Calculated properties

r2SCAN gives the (001) surface of CeO in Fm-3m (14.8 Å film) an E_surf of 1.19 J/m².
HSE06+D3 gives monoclinic BiSbSe2Te in P21/m a computed smallest valence-to-conduction band gap at the same k-point of 1.041 eV. As measured, BiSbSe2Te (tetradymite solid solution, R-3m) has a band gap of 0.3 eV (77 K, scanning tunneling spectroscopy).
HISS+SOC gives the (100) surface of IrGe in Pnma (8.3 Å film) an E_vac − E_F of 4.95 eV.
r2SCAN predicts that InAuAs2 in C2/m has an electronic density of states near the Fermi level (within about 0.4 eV) of 0.225 states/eV per atom.